Calculated properties

compound; space group; system; method; remark; result; experiment
trigonal SiGe; P3m1; -; HSE06; -; "calculated largest E_g near the Fermi energy 0.880 eV; calculated E_LUMO − E_HOMO 0.880 eV"; Si0.5Ge0.5 (alloy, amorphous): optical gap = 1.43 eV (film, hydrogenated a-Si,Ge:H, about 50 at.% Ge, magnetron sputtered, Tauc plot)
α-germanium nitride; -; N_i[0], periodic cell with 28 atoms; PBE0@PBE; -; "calculated largest E_g near the Fermi energy 2.851 eV; calculated E_LUMO − E_HOMO 2.851 eV; total magnetic moment per cell 1 Bohr magnetons; highest spin magnetic moment among all atomic sites 0.176 Bohr magnetons"; -
trigonal B3As2Sb; P3m1; Te_As (site 1 of 2), sublattice concentration 1/8; r2SCAN+D3(BJ); -; "calculated largest E_g near the Fermi energy 0.831 eV; calculated E_LUMO − E_HOMO 0.000 eV"; -
tetragonal Zr3GeO8; I-42m; V_O[0] (3-fold site), periodic cell with 24 atoms; HSE06; -; "calculated largest E_g near the Fermi energy 3.137 eV; calculated E_LUMO − E_HOMO 1.667 eV"; -
tetragonal barium titanate; -; O_i[0], periodic cell with 30 atoms; PBEsol; -; "calculated largest E_g near the Fermi energy 1.814 eV; calculated E_LUMO − E_HOMO 1.814 eV"; BaTiO3 (P4mm): band gap = 3.3 eV (n-type)
tetragonal SrLi2GeS4; I-42m; +0.8% biaxial strain in the (001) plane; r2SCAN; -; "calculated largest E_g near the Fermi energy 2.549 eV; calculated E_LUMO − E_HOMO 2.549 eV"; unstrained SrLi2GeS4 (I-42m): band gap = 3.75 eV (powder, optical absorption edge)
cristobalite-like GeSe2; I-42d; Al substituting for Ge, 10% Al; PBEsol; -; "calculated largest E_g near the Fermi energy 1.109 eV; calculated E_LUMO − E_HOMO 0.000 eV"; undoped GeSe2 (amorphous): optical gap = 2.24 eV (298 K, approximate)
monoclinic ZnV2O6 (zinc metavanadate); C2; -; PBEsol; -; "calculated largest E_g near the Fermi energy 2.511 eV; calculated E_LUMO − E_HOMO 2.511 eV"; optical gap = 2.09 eV (from a Tauc plot for an indirect gap, at an unstated temperature, by diffuse reflectance, on a powder)
SbSeI; Pnma; Te substituting for I, 1 in 8; r2SCANh; -; "calculated largest E_g near the Fermi energy 0.872 eV; calculated E_LUMO − E_HOMO 0.644 eV; total magnetic moment per cell 1 Bohr magnetons; highest spin magnetic moment among all atomic sites 0.427 Bohr magnetons"; undoped SbSeI (Pnma): band gap = 1.66 eV
trigonal Ga4Se3S; P3m1; Se_S[0] (site 1 of 2), periodic cell with 48 atoms; HSE06@PBE; doubtful; calculated largest E_g near the Fermi energy 1.657 eV; -
orthorhombic Ti2N2O; Cmc2_1; F_O, sublattice concentration 1/6; r2SCAN; -; "calculated largest E_g near the Fermi energy 2.475 eV; calculated E_LUMO − E_HOMO 0.000 eV"; -
monoclinic HfSi7C8; Pm; -; HSE06; -; "calculated largest E_g near the Fermi energy 2.774 eV; calculated E_LUMO − E_HOMO 2.774 eV"; -
trigonal ZrHfS2Se2; P3m1; Br_Se (next to 3 Hf), sublattice concentration 1/8; HSEsol; -; "calculated largest E_g near the Fermi energy 0.765 eV; calculated E_LUMO − E_HOMO 0.000 eV"; -
rhombohedral InScO3; R32; V_Sc[0], periodic cell with 40 atoms; r2SCAN+rVV10; -; "calculated largest E_g near the Fermi energy 2.823 eV; calculated E_LUMO − E_HOMO 0.445 eV"; -
Sn3S2Se4; Cm; I substituting for S (site 1 of 2), 1 in 6; LDA; -; "calculated largest E_g near the Fermi energy 0.488 eV; calculated E_LUMO − E_HOMO 0.000 eV"; -
monoclinic Zn3Hg2S5; Cm; -; PBE0@PBE; -; "calculated largest E_g near the Fermi energy 1.968 eV; calculated E_LUMO − E_HOMO 1.968 eV"; -